{"compound": "Ba1 Cu1 Ho2 O5", "space_group": "Pnma", "method": "PBE", "V/N [A^3/atom]": 14, "observed": "volume = 13.67 Å³/atom (diffraction)"}
{"compound": "C15 HfZn2", "method": "HSE06+D3", "V/N [A^3/atom]": 16, "observed": "volume = 16.34 Å³/atom (diffraction)"}